Computed values

- NiCu4Zn5 (P4/mmm, No. 123), -1.6% isotropic strain within the (001) plane: DFT-PBE unit-cell parameter a 2.680 Å, lattice constant c 17.93 Å, ρ 8.250 g/cm^3, average distance from each atom to its closest neighbor 2.597 Å, shortest Zn–neighbor distance in the first coordination shell 2.532 Å, d_max from Zn to its first coordination shell 2.680 Å
- CdZn (P-6m2): DFT-PBEsol average DOS within approximately ±0.2 eV of the Fermi level 0.264 states/eV per atom, mean Fermi velocity ⟨vF⟩ 12.66 10⁵ m/s
- In2Ga2NAs3 (Pm, No. 6): DFT-PBEsol (remark: doubtful) elastic-constant Debye temperature TD 287.4 K
- K6NI3 (Fm-3m, No. 225): r2SCAN+D3(BJ) (remark: doubtful: it includes the strain energy of another functional's geometry) formation energy -0.94 eV/atom
- Co6Pd (C2/m, No. 12), -3% biaxial strain in (100), no Poisson relaxation: DFT-PBEsol magnetic moment 1.42 μ_B/atom
- Hg2STe (P-4m2): LAK (remark: without LO-TO splitting) highest phonon wavenumber at q = 0 (without LO–TO splitting) 191 1/cm
- ScZr3Si4 (Imm2, No. 44), +3% biaxial strain in (001), no Poisson relaxation: MACE-MPA-0 (machine-learned potential) energy relative to the unstrained structure 30.88 meV/atom, average in-plane stress (σxx + σyy)/2 (tensile > 0) 8.531 GPa
- MgCr4O8 (F-43m, No. 216), ferromagnetic (001) planes stacked antiferromagnetically: DFT-PBE (remark: doubtful) average DOS within approximately ±0.4 eV of the Fermi level 0.631 states/eV per atom
- Al2SbAs (R3m), -2.4% biaxial strain in the (0001) plane, other dimensions held: HSE06@PBE calculated electronic band gap 1.15 eV
- CuAu-ordered InGaSb2, +1% isotropic strain within the (001) plane: DFT-PBEsol energy relative to the unstrained structure 1.227 meV/atom, average in-plane stress (σxx + σyy)/2 (tensile > 0) 0.649 GPa
- SnMgO2 (P21/m, No. 11): DFT (LDA) V/N 15.5 A^3/atom
- PdPt5 (P-6m2, No. 187): DFT-PBE ρ 19.12 g/cm^3, average distance from each atom to its closest neighbor 2.761 Å, unit-cell parameter a 2.761 Å, lattice constant c 14.24 Å, Pt-site bond length averaged over the 12 nearest neighbours 2.812 Å
- CsRbAgInI6 (F-43m, No. 216): DFT-PBEsol lowest ω_opt(Γ) (< 0 if imaginary) -32.81 1/cm
- AlGaCdS4, two-dimensional structure, fixed AlGaMgS4 cell: DFT-PBE (remark: doubtful) electron work function 6.48 eV
- SnCdO2 (Cm, No. 8), fixed SnGeO2 cell: DFT (LDA) CBM effective mass 0.86 m0
- KNi2Se2 (I4/mmm, No. 139), +1% isotropic strain within the (001) plane: AM05 V/N 19.7 A^3/atom; vs experiment: unstrained KNi2Se2 (I4/mmm): volume = 20.49 Å³/atom (diffraction)